{"compound": "β-GaAlO3", "system": "+1.6% uniaxial strain along [100]", "method": "PBEsol", "unit cell dimension a [Å]": 12.30, "unit-cell parameter b [Å]": 2.983, "lattice constant c [Å]": 5.687, "D_calc [g/cm³]": 4.737, "nearest-neighbor distance averaged over all atoms [Å]": 1.808, "shortest O nearest-neighbour distance [Å]": 1.765}
{"compound": "trigonal In1 N3 Sc2", "space_group": "P-3m1, trigonal", "system": "+1% uniaxial strain along [0001]", "method": "r2SCAN", "electron effective mass m* [mₑ]": 0.54}
{"compound": "trigonal Cl1 Sb1 Sr2", "space_group": "P3m1, trigonal", "method": "PBEsol", "formation energy from the elements [eV per atom]": -1.53}
{"compound": "InAlPAs", "space_group": "Pmm2", "method": "rSCAN", "direction-averaged hole mass m_h (harmonic mean) [mₑ]": 0.227}
{"compound": "tetragonal Ba1 O3 Ti1", "space_group": "I4/m, tetragonal", "method": "PBE", "cell volume per atom [Å³ per atom]": 15.7, "lab value": "Ba1 O3 Ti1 (R3m): volume = 12.84 Å³/atom (diffraction)"}
{"compound": "GaBP2", "space_group": "R3m", "system": "-0.8% biaxial strain in the (0001) plane", "method": "r²SCAN+D3(BJ)", "electron effective mass m* [mₑ]": 0.31}
{"compound": "trigonal ordered Si0.5Ge0.5", "space_group": "P3m1, trigonal", "system": "+3.6% uniaxial strain along [11-20]", "method": "GFN1-xTB (tight binding)", "computed energy gap [eV]": 0.00, "lab value": "Si0.5Ge0.5 (alloy, amorphous): optical gap = 1.43 eV (film, hydrogenated a-Si,Ge:H, about 50 at.% Ge, magnetron sputtered, Tauc plot)"}
{"compound": "tetragonal Fe6 Ni1 Pt1", "space_group": "P4/mmm, tetragonal", "method": "PBE", "remark": "doubtful: it includes the strain energy of another functional's geometry", "formation energy from the elements [eV per atom]": 0.00}
{"compound": "trigonal Au2 Cu1", "space_group": "P-3m1, trigonal", "method": "SevenNet-l3i5 (machine-learned potential)", "cell volume per atom [Å³ per atom]": 16.3}
{"compound": "rhombohedral ordered In0.2Al0.8Sb", "space_group": "R3m, rhombohedral", "system": "at 3 GPa", "method": "PBEsol", "cell volume per atom [Å³ per atom]": 28.8}
{"compound": "cubic H3 K1 Sn1", "space_group": "Pm-3m, cubic", "method": "PBEsol", "min. optical phonon freq. at Γ (imag. as negative) [cm⁻¹]": -1035}
{"compound": "spinel CdAl2S4", "method": "PBEsol", "cell volume per atom [Å³ per atom]": 19.2, "lab value": "CdAl2S4 (I-4): volume = 22.82 Å³/atom (diffraction)"}
{"compound": "rhombohedral Ni1 Pt1", "space_group": "R-3m, rhombohedral", "method": "PW91", "density of electronic states g(E) within roughly 0.2 eV on either side of the Fermi level [states/eV per atom]": 1.406, "mean magnitude of the group velocity on the Fermi surface [10⁵ m/s]": 3.427, "DOS spin polarization near E_F [%]": -63.20, "maximum local spin moment [μ_B]": 0.791, "lab value": "Ni0.5Pt0.5 (alloy, Fm-3m): ordered moment = 0.28 μB (for Ni, magnetic diffuse neutron scattering)"}
{"compound": "rhombohedral ordered Sn1.5Ge1.5N4", "space_group": "R3, rhombohedral", "method": "PET-OMAD-S (machine-learned potential)", "compression modulus [GPa]": 129}
{"compound": "α-Sn", "space_group": "Fd-3m", "method": "r2SCAN", "remark": "doubtful: two programs disagree under PBEsol", "Hill-averaged Poisson ratio": 0.253, "lab value": "Sn (beta (white tin), I41/amd): Poisson's ratio = 0.33"}
{"compound": "monoclinic Al2 Cu2 Se3 Te1", "space_group": "C2, monoclinic", "system": "+1.6% uniaxial strain along [100]", "method": "PBE", "unit cell dimension a [Å]": 12.91, "unit-cell parameter b [Å]": 5.718, "lattice constant c [Å]": 5.756, "D_calc [g/cm³]": 4.761, "nearest-neighbor distance averaged over all atoms [Å]": 2.465, "shortest Al nearest-neighbour distance [Å]": 2.444}
{"compound": "fluorite-type SnO2", "space_group": "Fm-3m", "method": "LDA (VWN)", "remark": "doubtful: the gap is so narrow that the bands may be crossed or inverted", "computed energy gap [eV]": 0.04, "lab value": "SnO2 (tetragonal): band gap = 3.6 eV (bulk value)"}
{"compound": "C15 MgZn2", "space_group": "Fd-3m", "system": "-1% biaxial strain in the (001) plane", "method": "PET-OMAD-S (machine-learned potential)", "cell volume per atom [Å³ per atom]": 15.7, "lab value": "unstrained MgZn2 (P63/mmc): volume = 16.23 Å³/atom (diffraction)"}
{"compound": "hexagonal O3 Sr1 Ti1", "space_group": "P63/mmc, hexagonal", "method": "revPBE", "formation energy from the elements [eV per atom]": -3.10, "lab value": "O3 Sr1 Ti1 (Pm-3m): formation enthalpy = -1671 kJ/mol (298 K, Kubaschewski's thermochemical tables)"}
{"compound": "Se4 Sn1 Zr1", "system": "nanosheet, +1.6% biaxial strain in its plane", "method": "PBEsol", "work function φ [eV]": 5.94}
{"compound": "YAlO3", "space_group": "Pm-3m", "system": "on the lattice of LaAlO3", "method": "r2SCAN", "computed E_g (direct) [eV]": 3.895}
{"compound": "In3GaP3As", "space_group": "R3m", "system": "+2% biaxial strain in the (0001) plane", "method": "LAK", "computed E_g (direct) [eV]": 0.768}
{"compound": "monoclinic C3 Si6 Sn1", "space_group": "Cm, monoclinic", "system": "at 6 GPa", "method": "PBEsol", "density of electronic states g(E) within roughly 0.2 eV on either side of the Fermi level [states/eV per atom]": 0.208}
{"compound": "trigonal F4 Mn1 O2 V1", "space_group": "P31, trigonal", "method": "PBE+U", "maximum local spin moment [μ_B]": 3.820}